Computed values

In experiments on CuInSeS (alloy, I-42d), the band gap is 1.2 eV. When CuInSeS [R3m] is calculated with DFT (r2SCAN), the calculated band-gap energy is 0.00 eV.